First-principles data

| compound | space group | case | method | remark | result | expt. |
|---|---|---|---|---|---|---|
| Hg2Pb3S3Se2 | Imm2, #44 | - | DFT (PBEsol) | - | DOS near E_F (about ±0.2 eV) 0.157 states/eV per atom | - |
| GeIr | P6_3/mmc, #194 | - | HSEsol | without LO-TO splitting | maximum zone-center phonon frequency (no LO-TO splitting) 229 cm^-1 | - |
| Ag2Al4IrPt | P4mm, #99 | - | DFT (PBEsol) | - | mean atomic volume 15.0 Å³/atom | - |
| MgV5O12 | C2 | - | DFT (PBEsol) | - | net magnetic moment μ 0.17 μ_B/atom | - |
| C3N2Zr6 | C2/m, #12 | - | MACE-MPA-0 (machine-learned potential) | without LO-TO splitting | maximum zone-center phonon frequency (no LO-TO splitting) 546 cm^-1 | - |
| CdZnTe2 | R3m | -3% biaxial strain in the (0001) plane, other dimensions held | PET-OMat-S (machine-learned potential) | - | lowest optical-branch frequency at the BZ center (negative for an imaginary mode) 30.30 cm^-1 | - |
| C3S8 | P-1, #2 | under 1.5 GPa pressure | r2SCAN+D3(BJ) | - | a-axis lattice constant 4.151 Å; cell parameter along the b axis 8.981 Å; cell parameter along the c axis 11.44 Å; density 2.351 g cm⁻³; average nearest-neighbor distance ⟨d_NN⟩ 1.742 Å; distance from carbon to the closest atom in its first coordination shell 1.364 Å | C3S8 (P-1): a = 4.42, b = 9.136, c = 11.762 Å (X-ray diffraction, on the paper's own axes) |
| C4H16Cl4FeN2 | P2_1/c, #14 | under 2 GPa pressure | DFT (LDA) | - | net magnetic moment μ 0.15 μ_B/atom | - |